DFT results

Fr4ClBr3 in Pm-3m / vdW-DF2 / E_f: -2.0 eV/atom
NaBeN in Cmce / PBEsol / E_f: -0.7 eV/atom
CdBeSSe in P3m1 / r2SCAN+D3(BJ) / E_f: -0.8 eV/atom
BaAu2SnS4 in I222 / r²SCAN / E_f: -0.9 eV/atom
ScAg in Cmcm / optB88-vdW / E_f: -0.3 eV/atom; vs expt.: ScAg (Pm-3m): formation enthalpy -52.5 kJ/mol
IrPdGe in P-62m / HSE06 / E_f: -0.4 eV/atom
PbCd2SeTe2 in Cm / PBEsol / E_f: -0.3 eV/atom
Co2Si in Fm-3m / PET-OMat-S (machine-learned potential) / E_f: -0.2 eV/atom; vs expt.: Co2Si (Pnma): formation enthalpy -115.4 kJ/mol, or -0.3987 eV/atom
TaWIr10 in C2/m / SevenNet-0 (machine-learned potential) / E_f: -0.3 eV/atom
roquesite (copper indium disulfide) / LDA / E_f: -0.6 eV/atom; vs expt.: formation enthalpy -222 kJ/mol (give or take 0.034, from 902 to 1,110 K, by Knudsen-cell mass spectrometry)
LiScNiGe in F-43m / MACE-MPA-0+D3(BJ) (machine-learned potential) / E_f: -0.7 eV/atom
ZnSiN2 in I-42d / BEEF-vdW / E_f: -0.8 eV/atom
SrLaO4 in Cm / r²SCAN / E_f: -2.5 eV/atom
AuAlSiSe4 in I-4 / RPA@r2SCAN / E_f: -0.6 eV/atom
PbC2Si5 in Cm / PET-MAD-S 1.6 (machine-learned potential) (remark: doubtful: it relaxed to a cell whose proportions differ from the given one's by over 8%) / E_f: 0.4 eV/atom
Au5Ag in P4/mmm / LDA / E_f: 0.0 eV/atom
Zn3BiClI2 in Pm / LDA+SOC / E_f: -0.5 eV/atom
Ag3Te2 in P-3m1 / r²SCAN / E_f: 0.0 eV/atom
ScAuGe in F-43m / AM05 / E_f: -0.7 eV/atom
CsRbCaCl2Br2 in I4mm / r²SCAN / E_f: -2.4 eV/atom
InAlBAs3 in P3m1 / r²SCAN / E_f: -0.1 eV/atom
InGa3AsP3 in R3m / r²SCAN / E_f: -0.4 eV/atom
Mg3GeTe4 in I-42m / WC / E_f: -0.5 eV/atom
Sr2Zn3Al in P-6m2 / r²SCAN / E_f: -0.2 eV/atom
NbV4W in F-43m / MACE-MPA-0 (machine-learned potential) / E_f: -0.1 eV/atom
InBNAs in R3m / r2SCAN+D3(BJ) (remark: doubtful: it includes the strain energy of another functional's geometry) / E_f: -0.2 eV/atom
Pd10ZnIn in C2/m / r2SCAN+SOC (remark: doubtful: it includes the strain energy of another functional's geometry) / E_f: -0.3 eV/atom
Co2Sn2Si in P-3m1 / r²SCAN / E_f: 0.1 eV/atom
LuMoO4I in C2/m / PBEsol / E_f: -2.3 eV/atom
NbTaV in Imma / HSE06 / E_f: 0.0 eV/atom
Mn4HgSTe4 in R3m / r²SCAN (remark: not the ground state) / E_f: -0.5 eV/atom
SrWS4 in I41/a / PET-OMat-S (machine-learned potential) / E_f: -1.0 eV/atom